DFT results

As1 S3 Tl3 (space group R3m), at 1.5 GPa by DFT-PBEsol => lattice parameter along the a axis 9.291 Å, cell parameter along the c axis 6.846 Å, volumetric mass density 7.633 g/cm^3, mean NN distance 2.575 Å, min. Tl–1NN distance 2.988 Å, longest Tl bond length in the first coordination shell 2.990 Å [measured: As1 S3 Tl3 (ellisite, R3m) at ambient pressure: a = 9.571, c = 6.989 Å (hexagonal axes, X-ray diffraction), density = 7.1 g/cm³ (synthetic)]
C1 Fe1 Mn2 Sn1 (space group P4/mmm) by DFT-PBE => lattice parameter along the a axis 3.876 Å, cell parameter along the c axis 3.896 Å, volumetric mass density 8.411 g/cm^3, mean NN distance 2.101 Å, min. Sn–1NN distance 2.741 Å, longest Sn bond length in the first coordination shell 2.748 Å
Ba8As4OH2 (space group I4/mmm) by DFT-PBEsol (remark: doubtful) => lattice parameter along the a axis 5.011 Å, average distance from the As site to its first coordination shell 3.582 Å
W3SnSSe7 (space group P3m1), -1.6% biaxial strain in the (0001) plane by PBE+D3(BJ) => lattice parameter along the a axis 3.249 Å, cell parameter along the c axis 26.30 Å, volumetric mass density 8.668 g/cm^3, mean NN distance 2.578 Å, min. Sn–1NN distance 2.794 Å, longest Sn bond length in the first coordination shell 2.797 Å
Nb1 S8 Ti1 W2 (space group P3m1), -1% (0001) biaxial strain by PBE+D3(BJ) => lattice parameter along the a axis 3.189 Å, cell parameter along the c axis 23.95 Å, volumetric mass density 6.022 g/cm^3, mean NN distance 2.415 Å, min. S–1NN distance 2.391 Å, longest S bond length in the first coordination shell 2.445 Å
CdNiO2 (space group R-3m), -1.2% biaxial strain in the (0001) plane by DFT-PBE => lattice parameter along the a axis 3.134 Å, cell parameter along the c axis 15.86 Å, volumetric mass density 7.502 g/cm^3, mean NN distance 2.188 Å, min. Ni–1NN distance 2.129 Å, longest Ni bond length in the first coordination shell 2.129 Å
LiCuVO4 (space group Imma), -3% biaxial strain in the (010) plane by DFT-PBEsol => lattice parameter along the a axis 5.468 Å, unit-cell parameter b 5.868 Å, cell parameter along the c axis 8.449 Å, volumetric mass density 4.543 g/cm^3, mean NN distance 1.799 Å, min. O–1NN distance 1.673 Å [measured: LiCuVO4 (Imma): a = 5.648, b = 5.786, c = 8.694 Å (single crystal, 1.6 K, single-crystal neutron diffraction, on the paper's own axes)]
Mg1 Pb2 Se2 Te1 (space group P-3m1), uniaxial strain ∥ [0001]: +2.4% by DFT-PBEsol => lattice parameter along the a axis 4.200 Å, cell parameter along the c axis 10.79 Å, volumetric mass density 7.294 g/cm^3, mean NN distance 2.967 Å, min. Pb–1NN distance 3.074 Å, longest Pb bond length in the first coordination shell 3.180 Å